crystal; symmetry; system; method; remark; result; observed
AlB₂P₂As; No. 8; silicon at the phosphorus position (SiP) (4-fold site), under +3% of biaxial strain in the (10-10) plane (on the ordered crystal's own axes), 1 in 8; PBE+D3; -; density of states within about 0.4 eV of the Fermi level 0.189 states/eV per atom; -
rock-salt zirconium mononitride (001); No. 225; 9.1 Å film; PW91; doubtful: it includes the strain energy of another functional's geometry; surface energy 1.49 J/m2; -
1T-titanium diselenide; No. 164; bismuth at the titanium position (BiTi), 1 in 9; rVV10; -; substitution energy 3.42 eV; -
Co₃PdSi₄; No. 146; gallium at the cobalt position (GaCo), 1 in 12; PBE; -; density of states within about 0.4 eV of the Fermi level 0.389 states/eV per atom; -
CoNiSi₂ (010); No. 26; 5.7 Å film; r2SCAN; -; density of states within about 0.2 eV of the Fermi level 0.670 states/eV per atom; -
monoclinic barium bismuthate; No. 12; neutral vacancy on the bismuth sublattice (VBi) (site 1 of 2), 30-atom cell, from the pure elements; PBE; -; defect formation energy 4.23 eV; -
Hf₅Si₃; No. 193; neutral vacancy on the hafnium sublattice (VHf) (15-fold site), 32-atom cell, Si-rich; PET-OMat-S (machine-learned potential); -; defect formation energy 2.42 eV; -
NaLaHf₂O₆; No. 44; -; SevenNet-0 (machine-learned potential); -; highest zone-centre vibration of the computed cell 776.5 cm⁻¹; -
Ti₅Si₃ (pentatitanium trisilicide); No. 193; -; PBEsol; -; density of states within about 0.4 eV of the Fermi level 0.692 states/eV per atom; -
CGeSi4; Imm2; (010) surface, 3.6 Å film; PBEsol; -; calculated smallest direct gap 0.175 eV; -
ordered Ca₀.₇₅Sr₀.₂₅; No. 221; neutral carbon interstitial defect (Cᵢ), 32-atom cell, Sr-rich; SevenNet-0 (machine-learned potential); -; defect formation energy 0.50 eV; -
Cs2CdCl2F2; I4/mmm; -; PBE+D3(BJ); -; calculated band gap 3.61 eV; -
Janus SnSSe; -; 2D sheet, 1 layer; LDA; -; calculated band gap 0.81 eV; SnSSe (alloy, P-3m1): band gap 1.59 eV (nanostructure, diffuse reflectance)
CrSi2-type tantalum digermanide; -; -; SCAN; -; calculated band gap 0.00 eV; band gap 0 eV (C40, a metal, no gap)
Ta₂SiS₂; No. 166; 2D sheet, 1 layer; PBE+D3(BJ); -; density of states within about 0.2 eV of the Fermi level 0.348 states/eV per atom; -
GaAl3As4; R3m; (11-20) surface, 8.0 Å film; LDA; -; electron affinity 4.45 eV; -
WSSe; -; phosphorus at the sulfur position (PS) in a sheet, 1 in 12; revTPSS; doubtful: it includes the strain energy of another functional's geometry; substitution energy 1.91 eV; -
brookite titania (010); -; 9.2 Å film; MACE-MPA-0 (machine-learned potential); -; surface energy 0.74 J/m2; TiO2 (brookite, Pbca): mean surface energy 1 J/m² (calorimetry)
CaCdI4; P2/m; sheet, 2 layers; PBE+D3; -; electron affinity 3.88 eV; -
TiAlAs (010); No. 43; 11.1 Å film; PW91; doubtful: it includes the strain energy of another functional's geometry; surface energy 1.46 J/m2; -
wurtzite ZnTe; P63mc; (10-10) surface, 7.4 Å film; PBE0@PBE; -; calculated smallest direct gap 3.332 eV; ZnTe (P63mc): band gap 2.3 eV (nanostructure, micro-photoluminescence of single nanowires at room temperature)
VW₂; -; thin film exposing the (001) face, about 13 Å thick ({110} on the underlying cubic axes), with Cr for the outermost W; LDA; -; work function 4.64 eV; -
alpha-sodium metaaluminate (112̄0); -; 5.7 Å film; PBEsol; -; electron affinity 1.99 eV; -
ordered PbS₀.₆Te₀.₄; No. 166; -; LDA; doubtful; hole mass (harmonic mean over directions) 0.095 m_e; -